Computed values

| Compound | Space group | Functional | Result | expt. |
|---|---|---|---|---|
| Cs2Rb2ZnBi2 intermetallic | R-3m | r2SCAN+rVV10 | phonon cut-off frequency ν_max 263 1/cm; highest LO phonon frequency at Γ 263 1/cm; average phonon wavenumber 64 1/cm; ΘD from the first moment of the phonon DOS 122 K; width of the widest forbidden frequency range between phonon bands 141 1/cm; ZPE 11.8 meV/atom | - |
| Rh2O3(II)-type indium oxide | - | DFT (r2SCAN) | phonon cut-off frequency ν_max 620 1/cm; average phonon wavenumber 324 1/cm; ΘD from the first moment of the phonon DOS 622 K; width of the widest forbidden frequency range between phonon bands 0 1/cm; ZPE 60.3 meV/atom; cv at 298 K 0.358 J g⁻¹ K⁻¹ | - |
| ordered CaZr0.5Ti0.5GeO5 | P-1 | DFT (r2SCAN) | phonon cut-off frequency ν_max 900 1/cm; average phonon wavenumber 373 1/cm; ΘD from the first moment of the phonon DOS 716 K; width of the widest forbidden frequency range between phonon bands 0 1/cm; ZPE 69.4 meV/atom; cv at 298 K 0.572 J g⁻¹ K⁻¹ | - |
| TaMn2 | P63/mmc | DFT (r2SCAN) | phonon cut-off frequency ν_max 371 1/cm; average phonon wavenumber 190 1/cm; ΘD from the first moment of the phonon DOS 365 K; width of the widest forbidden frequency range between phonon bands 0 1/cm; ZPE 35.3 meV/atom; cv at 298 K 0.238 J g⁻¹ K⁻¹ | Debye temperature = 370 K (polycrystal, calorimetric, low-temperature) |
| Al2CS | I-42d | DFT (r2SCAN) | phonon cut-off frequency ν_max 853 1/cm; highest LO phonon frequency at Γ 853 1/cm; average phonon wavenumber 404 1/cm; ΘD from the first moment of the phonon DOS 774 K; width of the widest forbidden frequency range between phonon bands 141 1/cm; ZPE 75.1 meV/atom | - |
| CaNiP2O7 | P-1 | r2SCAN+U | phonon cut-off frequency ν_max 1247 1/cm; highest LO phonon frequency at Γ 1244 1/cm; average phonon wavenumber 489 1/cm; ΘD from the first moment of the phonon DOS 938 K; width of the widest forbidden frequency range between phonon bands 159 1/cm; ZPE 90.9 meV/atom | - |
| PtP2S6 | C2 | r2SCAN+rVV10 | phonon cut-off frequency ν_max 601 1/cm; highest LO phonon frequency at Γ 601 1/cm; average phonon wavenumber 283 1/cm; ΘD from the first moment of the phonon DOS 542 K; width of the widest forbidden frequency range between phonon bands 99 1/cm; ZPE 52.5 meV/atom | - |
| TlHgAsS3 | Cmce | r2SCAN+rVV10 | phonon cut-off frequency ν_max 383 1/cm; average phonon wavenumber 155 1/cm; ΘD from the first moment of the phonon DOS 297 K; width of the widest forbidden frequency range between phonon bands 34 1/cm; ZPE 28.8 meV/atom; cv at 298 K 0.243 J g⁻¹ K⁻¹ | - |
| CsDyMo2O8 | P2/c | DFT (r2SCAN) | phonon cut-off frequency ν_max 970 1/cm; average phonon wavenumber 356 1/cm; ΘD from the first moment of the phonon DOS 683 K; width of the widest forbidden frequency range between phonon bands 240 1/cm; ZPE 66.2 meV/atom; cv at 298 K 0.370 J g⁻¹ K⁻¹ | - |
| NiNb2O6 | P321 | r2SCAN+U | phonon cut-off frequency ν_max 867 1/cm; average phonon wavenumber 375 1/cm; ΘD from the first moment of the phonon DOS 720 K; width of the widest forbidden frequency range between phonon bands 55 1/cm; ZPE 69.8 meV/atom; cv at 298 K 0.496 J g⁻¹ K⁻¹ | - |
| CdAl4As4Se | R3m | DFT (r2SCAN) | phonon cut-off frequency ν_max 399 1/cm; highest LO phonon frequency at Γ 398 1/cm; average phonon wavenumber 216 1/cm; ΘD from the first moment of the phonon DOS 414 K; width of the widest forbidden frequency range between phonon bands 92 1/cm; ZPE 40.1 meV/atom | - |
| magnesium iron rhodium oxide MgFeRhO4 | P4122 | r2SCAN+U | phonon cut-off frequency ν_max 654 1/cm; highest LO phonon frequency at Γ 642 1/cm; average phonon wavenumber 385 1/cm; ΘD from the first moment of the phonon DOS 738 K; width of the widest forbidden frequency range between phonon bands 0 1/cm; ZPE 71.5 meV/atom | - |